Simulation summary

We ran HSE06@PBE on beta-carborundum(110) (hydrogen-terminated film, 10.8 Å thick) and found that its calculated smallest direct gap is 2.855 eV. Measurements on bulk SiC (3C, F-43m) find a smallest direct gap of 6.0 eV (298 K). When a neutral Li vacancy (10-fold site) in Li2Zn2PAs (space group R3m) (under +1.2% of biaxial strain in the (0001) plane ({111} on the underlying cubic axes), 24-atom cell) is calculated with PBE (remark: doubtful), the net spin moment of the cell is 0.263 μB and the largest spin moment on one atom is 0.019 μB. We ran HSE06+D3(BJ) on 6H-cadmium(II) iodide (space group P$\bar{3}$m1, trigonal) and found that its calculated smallest direct gap is 3.281 eV. In experiments on CdI2 (P63mc), the smallest direct gap is 3.8 eV (at an unstated temperature, by optical reflectivity, on a single crystal). We ran LDA on Ba$_2$ScGaO$_4$F$_2$ (space group I4/mmm, tetragonal) and found that its bulk modulus is 146 GPa. We ran PBEsol on Rb2N2O3SeS2 (space group Pm) and found that its formation energy is -0.5 eV per atom. We ran PBE on a Sn-for-In substitution (SnIn) (site 2 of 4) in In$_7$As$_4$Sb$_3$ (space group P1, triclinic) (1 of 14 replaced) and found that its calculated gap between filled and empty levels is 0.000 eV. When hafnium zirconium nitride (HfZr$_4$N$_5$) (space group C2/m, monoclinic) is calculated with PBEsol, the lattice constant a is 5.555 Å, the lattice constant b is 16.07 Å and the lattice constant c is 3.210 Å. We ran LDA on a two-dimensional structure of Al$_2$TeSe (space group R3m, rhombohedral) (3 layers thick) and found that its ionization potential is 5.2 eV. We ran PBE on a Mg-for-Ti substitution (MgTi) in hafnium zirconium titanium silicide (HfZrTi$_2$Si$_8$) (space group Cm, monoclinic) (1 of 4 replaced) and found that its substitution energy is 2.6 eV. We ran PBE on a (11$\bar{2}$0)-oriented surface of magnesium zinc selenide (MgZnSe$_2$) (space group P3m1, trigonal) (4.1 Å thick film) (remark: doubtful: it includes the strain energy of another functional's geometry) and found that its surface energy is 0.3 J/m². We ran PBEsol on h-magnesia(11$\bar{2}$0) (space group P6$_3$/mmc, hexagonal) (5.2 Å thick film) and found that its surface energy is 1.2 J/m². In experiments on MgO (Fm-3m), the mean surface energy is 1 J/m² (298 K). We ran SCAN on a neutral C vacancy (VC) in Nb$_2$CSn MAX phase (space group P6$_3$/mmc, hexagonal) (32-atom supercell, elemental reference states) (remark: doubtful: it includes the strain energy of another functional's geometry) and found that its formation energy is 1.9 eV. We ran LDA on a neutral W vacancy (VW) in a sheet of tungsten(IV) selenide (calculated in a cell of 36 atoms) and found that its work function is 5.1 eV. When a two-dimensional structure of gold monobromide (space group P4$_2$/ncm, tetragonal) (3 layers thick) is calculated with PBE+D3(BJ), the mean electron effective mass is 0.65 electron masses. When intermetallic ZrMnAuIn(110) (space group P4mm, tetragonal) (7.4 Å thick film) is calculated with MACE-MPA-0 (machine-learned potential), the surface energy is 1.0 J/m². When a film, in (001) orientation, of dibarium stannate (roughly 13 Å in thickness, outermost Ba sites occupied by Sr) is calculated with PBEsol, the ionization potential is 4.6 eV. We ran rev-vdW-DF2 on Pt substituting for Ru in LaRu2Al2B (space group P4/mmm) (1 in 8) (remark: doubtful: it includes the strain energy of another functional's geometry) and found that its substitution energy is -0.3 eV. We ran PET-MAD-S 1.6 (machine-learned potential) on a neutral N vacancy (next to 3 Nb and 3 W) in Nb2WCN2 (space group P3m1) (24-atom cell, from the pure elements) and found that its formation energy is 2.8 eV. We ran LDA on a neutral C vacancy (next to 3 Ta and 3 Zr) in ZrTa2C3 (space group P-3m1) (24-atom cell, from the pure elements) (remark: doubtful: it includes the strain energy of another functional's geometry) and found that its formation energy is 1.3 eV. When Hf$_3$Se$_5$S (space group P31m, trigonal) is calculated with rev-vdW-DF2, the calculated band gap is 0.5 eV. We ran PBE on ruthenium iridium oxide (RuIr$_3$O$_8$) (space group Cmmm, orthorhombic) and found that its density of states within about 0.4 eV of the Fermi level is 0.474 states/eV per atom. When Ca2ZnCoSi4O12 (space group C2) is calculated with PBEsol, the density is 3.837 g/cm³, the mean distance to the nearest neighbour is 1.733 Å, the lattice constant a is 9.804 Å, the lattice constant b is 8.868 Å, the lattice constant c is 5.252 Å and the β of the conventional cell is 105.3 °. We ran PBEsol on a Cl-for-P substitution (ClP) in lithium iron phosphide (LiFeP) (space group P4/nmm, tetragonal) (1 of 8 replaced) and found that its density of states within about 0.4 eV of the Fermi level is 0.448 states/eV per atom. We ran PBEsol on a Si-for-N substitution (SiN) (site 1 of 2) in Ti$_4$N$_4$SO (space group Cm, monoclinic) (1 of 12 replaced) (remark: doubtful: it includes the strain energy of another functional's geometry) and found that its substitution energy is 0.7 eV. When Sr3AsCl3 (space group Pm-3m) is calculated with PBEsol, the lattice constant a is 6.016 Å. We ran PET-MAD-S 1.6+D3(BJ) (machine-learned potential) on a two-dimensional structure of hafnium zirconium selenide (HfZrSe$_4$) (space group C2/m, monoclinic) (2 layers thick) and found that its cleavage energy is 0.3 J/m². We ran PBE on B35 iron monogermanide(10$\bar{1}$0) (10.0 Å thick film) and found that its surface energy is 1.4 J/m². When cobalt hafnium zirconium silicide (Co$_4$HfZrSi$_4$) (space group Cmmm, orthorhombic) is calculated with PBEsol, the density of states within about 0.4 eV of the Fermi level is 0.587 states/eV per atom. When a (10$\bar{1}$0)-oriented surface of titanium vanadium carbide (TiVC$_2$) (space group R$\bar{3}$m, rhombohedral) (5.2 Å thick film) is calculated with r²SCAN, the calculated band gap is 0.0 eV. When BaBi2Cl8 (space group C2/m) is calculated with PET-OMat-S (machine-learned potential), the volume is 27 Å³ per atom. We ran HSE06 on the (111) surface of pyrite-type MgTe2 (space group Pa-3) (8.2 Å film) (remark: doubtful: the step to a band edge, which was taken from another method's bands, may not hold here) and found that its work function is 5.0 eV. We ran PET-OMat-S+D3(BJ) (machine-learned potential) on Al$_5$P$_3$Sb$_2$ (space group I$\bar{4}$m2, tetragonal) (remark: without LO-TO splitting) and found that its highest zone-center phonon frequency is 430 cm⁻¹.